Measurements on Bi2GeTe4 (R-3m) find a volume of 29.61 Å³/atom (diffraction). We ran rVV10 on Bi₂GeTe₄ (space group R3̄m) and found that its volume is 34 Å³/atom.
We ran OFR2 on AsHf (space group R3m) and found that its volume is 19 Å³/atom.
We ran r2SCAN meta-GGA on In₅P₃S₃ (space group Pmm2) and found that its volume is 27 Å³/atom.
When F₄LiRh (space group Cmmm) (+2.4% axial strain in the [010] direction) is calculated with DFT (PBEsol), the volume is 12 Å³/atom.
We ran PET-OMat-S (machine-learned potential) on F₂Lu₂OSe (space group R3̄m) and found that its volume is 15 Å³/atom.
When ordered PbS₀.₂₅Se₀.₅Te₀.₂₅ (space group Cmmm) is calculated with r2SCAN meta-GGA, the volume is 30 Å³/atom.
When ordered InP₀.₈Sb₀.₂ (space group Imm2) is calculated with r2SCAN meta-GGA, the volume is 27 Å³/atom.
We ran DFT (PBEsol) on PbTi₂Zn (space group P4/mmm) and found that its volume is 17 Å³/atom.
When CdSr₄ (space group Pm3̄m) is calculated with MS2, the volume is 53 Å³/atom.
We ran PBEsol+D3 on fluorine (space group R3̄m) (pressure: 3 GPa) and found that its volume is 12 Å³/atom.
We ran SevenNet-0 (machine-learned potential) on ordered TiPtNiIn₀.₅Al₀.₅ (space group P4̄m2) (+0.5% axial strain in the [001] direction) and found that its volume is 15 Å³/atom.
We ran DFT-LDA on Ca2GeI6 (space group R-3m) and found that its volume is 36 Å³/atom.